{"compound": "GdBC", "space_group": "P-6m2, hexagonal", "method": "GGA-PBE", "formation energy per atom [eV/atom]": -0.27}
{"compound": "PdLi2H6", "space_group": "Fm-3m, cubic", "method": "r²SCAN", "ρ [g/cm3]": 2.83, "signed distance to the hull of all other phases (positive above) [meV per atom]": 46, "cohesive energy Ec [eV/atom]": 2.59}
{"compound": "Li3OI", "space_group": "Cmcm, orthorhombic", "method": "r2SCAN+D4", "net spin moment [μB/atom]": 0.00}
{"compound": "Ba3SbO", "space_group": "Pm-3m, cubic", "method": "r2SCAN+rVV10", "formation energy per atom [eV/atom]": -1.81}
{"compound": "Ir6P", "space_group": "P4/mmm, tetragonal", "method": "GGA-PBE", "net spin moment [μB/atom]": 0.00}
{"compound": "O'3-MnNaO2", "method": "r2SCAN+U", "formation energy per atom [eV/atom]": -2.05}
{"compound": "InYF6", "space_group": "R-3, rhombohedral", "method": "HSE", "computed band gap Eg [eV]": 8.26}
{"compound": "SnTiRh2", "space_group": "I4/mmm, tetragonal", "method": "r²SCAN", "ρ [g/cm3]": 9.96, "signed distance to the hull of all other phases (positive above) [meV per atom]": -40, "cohesive energy Ec [eV/atom]": 5.49, "density of states at the Fermi level [per eV per atom]": 0.38}
{"compound": "ScCaBa2Si2", "space_group": "P-4m2, tetragonal", "method": "GGA-PBE", "average volume per atom [A^3/atom]": 31.4}
{"compound": "TlSbO3", "space_group": "P-31c, trigonal", "method": "r2SCAN+rVV10", "average volume per atom [A^3/atom]": 17.2, "experimental value": "TlSbO3 (P6322): volume 17.40 Å³/atom (diffraction)"}
{"compound": "NaCuO2", "space_group": "C2/m", "method": "a learned potential, on slabs that it relaxed and DFT didn't", "average surface energy of the equilibrium crystal shape from slabs relaxed with a machine-learned potential rather than DFT [J/m²]": 0.69, "area fraction of the dominant facet family in the Wulff shape (MLIP-relaxed slabs, no DFT relaxation) [%]": 45, "flatness of the Wulff construction from slabs optimized with a machine-learned interatomic potential and not with DFT": 2.35, "equilibrium morphology elongation (slabs optimised with an ML potential, not with DFT)": 1.26, "equilibrium morphology sphericity (slabs optimised by ML potential, not by DFT)": 0.77}
{"compound": "ZrRuSb", "space_group": "F-43m", "system": "(110) surface", "method": "r2SCAN+rVV10", "work function [eV]": 3.99}
{"compound": "Si: the Si(001) surface with 1 B, 2 P and 2 H added, and 2 Si removed, structure 82359b", "method": "Our DFT code (PBEsol)", "energy relative to the initial configuration [eV]": -2.07}
{"compound": "Bi2GaIr2", "space_group": "P-3m1, trigonal", "method": "r²SCAN", "average volume per atom [A^3/atom]": 23.4}
{"compound": "NV⁻ center in 3C-SiC with C at a side site under (+1, +2, −1)% strain", "method": "VASP (PBE)", "ZFS parameter D [MHz]": 1373, "non-axial zero-field splitting parameter E [MHz]": 547, "a_iso(¹³C) at C1 [MHz]": 41.4}
{"compound": "Ta4Si3As5", "space_group": "P-42m, tetragonal", "method": "r²SCAN", "average volume per atom [A^3/atom]": 16.4}
{"compound": "SrPd2As2", "space_group": "I4/mmm", "method": "r²SCAN", "ρ [g/cm3]": 7.52, "signed distance to the hull of all other phases (positive above) [meV per atom]": 1, "cohesive energy Ec [eV/atom]": 3.99, "density of states at the Fermi level [per eV per atom]": 0.37}
{"compound": "alpha-AlLiO2", "system": "element: Li, temperature: 600, vacancies: 2", "method": "PET-MAD corrected by r2SCAN, by classical dynamics", "remark": "an upper limit", "log10 of the Li tracer diffusion coefficient (or its upper bound) at 600 K with 2% Li vacancies, from MD with a DFT-corrected potential [cm²/s]": -8.08, "logarithm of the lithium ion conductivity (or its upper limit) at 600 K with 2% vacancies on the lithium sublattice [log₁₀ of S/cm]": -3.11}
{"compound": "20-µm-thick 4H-B2AsP layer with a doping concentration of 4 × 10¹⁵ cm⁻³", "method": "GGA-PBEsol", "formation energy relative to the binaries [meV per atom]": 24.9}
{"compound": "AgLiI2", "space_group": "I41/amd, tetragonal", "system": "interstitial hydrogen", "method": "the study of a defect in HSE06 (on r2SCAN+rVV10's structures)", "HSE06 donor ionization energy [eV]": 1.36, "defect acceptor charge transition level (CTL) relative to EV from the HSE06 hybrid functional [eV]": 1.04, "ionisation energy of the defect's deepest level with respect to the nearer band edge (HSE06) [eV]": 1.04}
{"compound": "InCu2Ce2", "space_group": "P4/mbm, tetragonal", "method": "r²SCAN", "remark": "the magnetic order is undecided", "net spin moment [μB/atom]": 0.00}
{"compound": "KNaMg2H6", "space_group": "Fm-3m", "method": "r²SCAN", "average volume per atom [A^3/atom]": 11.9}
{"compound": "YSF", "space_group": "P63/mmc, hexagonal", "method": "r²SCAN", "computed minimum direct band gap [eV]": 3.69}
{"compound": "VMgNaO4", "space_group": "Pnma, orthorhombic", "method": "r²SCAN", "ρ [g/cm3]": 3.19, "signed distance to the hull of all other phases (positive above) [meV per atom]": 3, "cohesive energy Ec [eV/atom]": 5.35}
{"compound": "rocksalt YSe", "method": "r²SCAN", "ρ [g/cm3]": 5.84, "signed distance to the hull of all other phases (positive above) [meV per atom]": -27, "cohesive energy Ec [eV/atom]": 5.33, "density of states at the Fermi level [per eV per atom]": 0.50}
{"compound": "PmKF4", "space_group": "P4/mmm, tetragonal", "method": "PET-OMat corrected by r2SCAN, by classical dynamics", "log₁₀ σ_F (ionic, 800 K, perfect crystal, value or upper limit) [log₁₀ of S/cm]": -1.94}
{"compound": "ordered Hf0.5Zr0.5", "space_group": "Pmma, orthorhombic", "method": "r2SCAN+rVV10", "formation energy per atom [eV/atom]": 0.01}
{"compound": "TlAs2O6", "space_group": "P-31m, trigonal", "system": "interstitial hydrogen", "method": "the study of a defect (r2SCAN, against HSE06's band edges)", "defect formation energy at mid-gap under the most favorable growth conditions [eV]": -0.07}
{"compound": "(⅓ ML As + ⅓ ML Br + ⅓ ML H)/Ge(111) at strain ε = +0.5%", "method": "VASP (PBE)", "grafting energy [eV per site]": -0.270}
{"compound": "solid solution of 15 mol% GaAs in GaSb, Zn-doped at a level of 10^20.28 cm⁻³, grown under hydrogen (10^−0.5 bar, 700 °C, anion share 0.85) and thermally annealed at 550 °C", "method": "VASP (PBEsol with hybrid band edges)", "log10 of the p-type carrier density in 1/cm³": 20.28, "log10 of the compensating charge concentration in cm⁻³": 18.22, "log10 dopant solubility [cm^-3]": 20.41, "chemical-potential supersaturation [eV]": -0.0801}
{"compound": "ErAlB4", "space_group": "Pbam", "method": "r²SCAN", "average volume per atom [A^3/atom]": 10.0}
{"compound": "WLiKO4", "space_group": "P63, hexagonal", "method": "r2SCAN+rVV10", "net spin moment [μB/atom]": 0.00}